Formula & Space group & Case & Theory & Remark & Result & experiment \\
\hline
ordered Ga₀.₂₅Sc₀.₇₅N & Pmm2 & at 2 GPa & PBE & - & calculated lowest direct band-gap energy E_dir 1.346 eV & - \\
CdIn2GeO6 & P-6m2 & - & PBE & doubtful: it includes the strain energy of another functional's geometry & formation enthalpy -1.26 eV atom⁻¹ & - \\
TlCu₂Te₂ & I4/mmm & - & LDA & - & density of electronic states g(E) within roughly 0.2 eV on either side of the Fermi level 0.311 states/eV per atom & - \\
RuCoIr2Si8 & P2/m & at 2.5 GPa & PBE & - & mean atomic volume 14.6 Å^3/atom & - \\
Fe₂KSb₂ & I4/mmm & - & PBEsol & - & volumetric mass density 5.884 g/cm^3; average nearest-neighbor distance 2.739 angstrom; lattice parameter a 3.523 angstrom; cell length c 17.93 angstrom; mean Sb-site bond distance (CN = 4) 2.594 angstrom & - \\
high quartz (SiO₂) & - & at 4 GPa & PBEsol & doubtful & harmonic average of the effective mass of holes over crystal directions 2.965 m₀ & - \\
Mn₂Pt & Immm & - & LDA & not the ground state & magnetic moment per atom 0.00 μB per atom & - \\
Sr2WMoO6 & Fm-3m & - & PBEsol & doubtful: differences from other cells or methods may come from unequal k-meshes, smearings or other settings & highest spin magnetic moment among all atomic sites 0.286 μB & - \\
ZnCdSSe & R3m & - & MACE-MPA-0+D3(BJ) (machine-learned potential) & - & elastic stiffness constant C44 14.64 GPa & - \\
YScInN3 & Imm2 & - & PBE & - & calculated lowest direct band-gap energy E_dir 1.541 eV & - \\
In₃P₂Sb & I-4m2 & - & PBE+D4 & - & mean atomic volume 28.7 Å^3/atom & - \\
TaYO₄ & P-4m2 & - & PBE & - & calculated E_gap 2.41 eV & TaYO4 (phase not stated): optical gap = 5.0 eV (luminescence excitation spectrum) \\
defect chalcopyrite Al₂HgSe₄ & - & +3% biaxial strain in the (110) plane & PBEsol & - & cell length c 11.11 angstrom; volumetric mass density 5.123 g/cm^3; average nearest-neighbor distance 2.454 angstrom; shortest Se–X distance (X in the first shell) 2.413 angstrom; maximum first-shell Se–neighbour separation r_max 2.689 angstrom; strain along the (110) plane normal -1.762 % & Al2HgSe4 (spinel, Fd-3m): density = 6.06 g/cm³ (metastable high-pressure phase, X-ray density); unstrained Al2HgSe4 (defect chalcopyrite, I-4): a = 5.708, c = 10.74 Å (298 K) \\
chalcopyrite LiGaTe2 & I-42d & - & LDA & without LO-TO splitting & highest phonon wavenumber at q = 0 (without LO–TO splitting) 344 1/cm & highest zone-centre phonon = 340 cm⁻¹ (Raman and infrared spectra) \\
Zn₃SeTe₂ & P3m1 & - & SevenNet-0 (machine-learned potential) & - & mean atomic volume 27.6 Å^3/atom & - \\
ScInAl2N4 & P2/m & +2.4% shear strain between [001] and [010] & PBEsol & - & average nearest-neighbor distance 2.103 angstrom; shortest In–X distance (X in the first shell) 2.246 angstrom; maximum first-shell In–neighbour separation r_max 2.285 angstrom & - \\
Ga₆N₅As & P3m1 & - & MACE-MPA-0 (machine-learned potential) & - & softest optical mode frequency at q = 0 (negative if unstable) 44.68 1/cm & - \\
Ti₂CaBaO₆ & P4/mmm & +1.5% biaxial strain in the (001) plane, other dimensions held & PET-MAD-S 1.6+D3(BJ) (machine-learned potential) & - & E(ε) − E(0) 7.054 meV/atom; avg. in-plane stress (+ = tension) 6.066 GPa & - \\
Mo2Ti2CN3 & R3m & - & r2SCAN & - & volumetric mass density 7.143 g/cm^3; average nearest-neighbor distance 2.114 angstrom; lattice parameter a 3.019 angstrom; cell length c 30.18 angstrom; mean Mo-site bond distance (CN = 6) 2.194 angstrom & - \\
Pt₄SSe₃Te₄ & P3m1 & - & PBE+D3(BJ) & - & mean atomic volume 21.4 Å^3/atom & - \\
Ti₂CsP₂ & I4/mmm & - & PBE & - & density of electronic states g(E) within roughly 0.2 eV on either side of the Fermi level 0.631 states/eV per atom & - \\
ordered Ga₀.₅In₀.₅N & P4/mmm & - & PBEsol & - & formation enthalpy 0.10 eV atom⁻¹ & - \\
KHgAs & P63/mmc & - & PBEsol & - & lattice parameter a 4.531 angstrom; cell length c 9.965 angstrom; volumetric mass density 5.898 g/cm^3; average nearest-neighbor distance 2.948 angstrom & a = 4.506, c = 9.976 Å (diffraction) \\
TiCdCu₂Te₄ & I-42m & -0.5% uniaxial strain along [110] & PET-MAD-S 1.6 (machine-learned potential) & - & mean atomic volume 28.9 Å^3/atom & - \\
wurtzite CdS & P6₃mc & - & PBE & - & softest optical mode frequency at q = 0 (negative if unstable) 44.58 1/cm & - \\
Bi₆Te₅Se & P3m1 & - & PBE+D3(BJ) & - & lattice parameter a 4.388 angstrom; cell length c 23.65 angstrom; volumetric mass density 8.300 g/cm^3; average nearest-neighbor distance 3.082 angstrom; shortest Bi–X distance (X in the first shell) 3.051 angstrom; maximum first-shell Bi–neighbour separation r_max 3.247 angstrom & - \\
ordered Mg₀.₂₅Zn₀.₇₅O & Pmm2 & -2% biaxial strain in the (001) plane & PET-OMat-S (machine-learned potential) & - & E(ε) − E(0) 3.544 meV/atom; avg. in-plane stress (+ = tension) -2.346 GPa & - \\
YCu & Pm-3m & - & PBE & - & elastic stiffness constant C44 36.20 GPa; direction-averaged ω_p 5.042 eV; orientation-averaged ρλ product 11.64 10⁻¹⁶ Ω m²; ν_H 0.293; longitudinal wave velocity of the polycrystalline aggregate 4.378 km s⁻¹; transverse wave speed c_T in a polycrystalline solid 2.370 km s⁻¹ & C44 = 32.3 GPa (300 K, experiment quoted from Morris et al. 2004), Poisson's ratio = 0.3 (from measured elastic constants) \\
GeSi₂C₂Sn & Imm2 & - & r2SCAN & - & mean atomic volume 15.1 Å^3/atom & - \\
ordered Sb₂Se₀.₅Te₂.₅ & P1 & +1% biaxial strain in the (010) plane & HSE06 & - & calculated E_gap 0.40 eV & - \\
TiMo3Ru4 & Cmmm & - & PBE & - & density of electronic states g(E) within roughly 0.2 eV on either side of the Fermi level 0.630 states/eV per atom & - \\
Cr₂CuK₃O₈ & P-3m1 & - & PBEsol & doubtful & harmonic average of the effective mass of holes over crystal directions 5.892 m₀ & - \\